Computed values

mBEEF gives Rh2In2Sn (P-3m1) (-1.5% biaxial strain in the (0001) plane) a volume of 18.5 Å^3/atom. HLE17 predicts that MgNiP (P4/nmm) has an electronic DOS in a window of about ±0.2 eV centered on the Fermi energy of 0.503 states/eV per atom. PBEsol predicts that Cd2SSe (I-42d) has a lowest Γ-point phonon frequency excluding acoustic modes (imaginary reported as negative) of 45.19 cm-1, a lattice thermal conductivity at 300 K, averaged over x, y and z of 9.056 W m-1 K-1, a κph(300 K) perpendicular to the c axis of 8.711 W m-1 K-1, a c-axis lattice thermal conductivity at 300 K of 9.746 W m-1 K-1 and an isotopically pure lattice thermal conductivity κ_pure at 300 K, averaged over x, y and z of 9.368 W m-1 K-1. HSE06 gives wurtzite cadmium oxide a computed VBM–CBM gap of 0.88 eV. Experimentally, CdO (Fm-3m) has a band gap of 0.84 eV (100 K, thermoreflectance). rVV10 predicts that Sr2SnI6 (C2/m) (+1.5% biaxial strain in the (001) plane) (remark: without LO-TO splitting) has a highest optical phonon frequency at Γ of 139 cm-1. r2SCAN gives SnGeO4 (I-4m2) a volume of 12.0 Å^3/atom. PET-OMat-S (machine-learned potential) predicts that Ge3SeTe2 (Immm) has a lowest Γ-point phonon frequency excluding acoustic modes (imaginary reported as negative) of -108.2 cm-1. HSE06 predicts that La2AlSi (Amm2) has a transverse sound velocity vt of the polycrystalline aggregate of 2.618 km/s and a Debye temperature from elastic constants of 286.6 K. HSE06 gives Rb2CuBi (Cmcm) a volume of 38.8 Å^3/atom. OFR2 predicts that C5Ge4Si3 (P3m1) has an electronic DOS in a window of about ±0.4 eV centered on the Fermi energy of 0.157 states/eV per atom. LDA gives K3Na3O2S (Cm) an energy relative to the composition-weighted average of K6O2S and Na6O2S in their P-31m forms of -11.94 meV atom⁻¹. HSE06+BSE gives Cs2RbAsF6 (Fm-3m) an exciton binding energy (lowest direct state) of 1.433 eV, an energy of the first bright exciton of 4.386 eV and a real part of the complex refractive index at 589 nm with excitonic effects of 1.666.